Computed values

Q: What does DFT-HSE06 give for CaBi2TiO6 [#146] (at 4 gigapascals)?
A: The mean electron effective mass is 0.89 m_e.

Task: estimate the r2SCAN+rVV10 result for Ge3Cl2Br4 [#164] (biaxially strained by +1.2% in the (0001) plane) (remark: doubtful: the result may have an error that comes from the set-up or the analysis).
Answer: mean electron effective mass 0.51 m_e

Q: What does DFT-r2SCAN give for CsNaMg2P2 [#99]?
A: The mean electron effective mass is 0.24 m_e.

When unstrained CuAlO2 (R-3m) is measured, the volume is 10.04 Å³/atom (diffraction).
Task: estimate the PET-MAD-S 1.6 (machine-learned potential) result for delafossite CuAlO2 [#166] (-2% [0001] uniaxial strain).
Answer: volume 10 Å³/atom